Computed values

| crystal | symmetry | system | experiment | functional | result |
|---|---|---|---|---|---|
| Hf2Al3C4 | P63/mmc | +5.4% shear deformation between [0001] and [1-100] | - | r2SCAN+SOC | density of states within about 0.4 eV of the Fermi energy 0.096 states/eV per atom |
| rock salt NbC | - | - | bulk modulus 296 GPa | WC | incompressibility 318 GPa |
| wurtzite CdS | - | ε_biax = -0.75% in the (0001) plane | - | GGA-PBE | strain along the (0001) plane normal 0.655 % |
| SbBN2 | P-62m | - | - | rev-vdW-DF2 | formation energy per atom 0.34 eV per atom |
| ScBa2TaO6 | Pmm2 | - | ScBa2TaO6 (Fm-3m): band gap 4.66 eV (powder, diffuse reflectance) | HSE | theoretical band gap Eg 2.66 eV |
| Si2CGe | P-4m2 | - | - | PET-OMAD-S (machine-learned potential) | lowest zone-centre optic mode frequency (negative when imaginary) 178.2 cm^-1 |
| ordered GaP0.4As0.4Sb0.2 | Cm | ε_biax = -3% in the (001) plane | - | GFN1-xTB (tight binding) | total energy per atom referenced to zero strain 14.97 meV per atom; average in-plane stress (tensile positive) -3.407 GPa |
| RuCo3Si4 | R3 | ε_biax = +1.5% in the (0001) plane | - | LDA | net magnetic moment μ 0.00 μB per atom |
| Si6C4SnGe | P1 | - | - | PET-OMat-S (machine-learned potential) | volume per atom 13.9 Å³/atom |
| beta-Si3N4 | - | ε_biax = -0.5% in the (10-10) plane | Si3N4 (amorphous): electron mass 0.5 m_e (film, approximate value) | GFN1-xTB (tight binding) | average electron effective mass 1.25 m_e |
| ordered Zr0.5Ti0.5O2 | P2/c | - | Zr0.5Ti0.5O2 (alloy, Pbcn): band gap 3.65 eV (diffuse reflectance at room temperature) | HSE | theoretical minimum vertical band gap 4.420 eV |
| orthorhombic GdScO3 | - | -3% [100] uniaxial strain | GdScO3 (Pnma): a = 5.742, b = 7.926, c = 5.482 Å (diffraction, on the paper's own axes); unstrained GdScO3 (perovskite, Pnma): density 6.638 g/cm³ (from unit-cell volume) | GGA-PBE | a-axis lattice constant 5.610 Å; lattice parameter b 8.115 Å; unit-cell parameter c 5.567 Å; volumetric mass density 6.557 g cm⁻³; avg. NN distance rNN 2.139 Å; shortest center-to-vertex distance in the Sc coordination polyhedron 2.087 Å |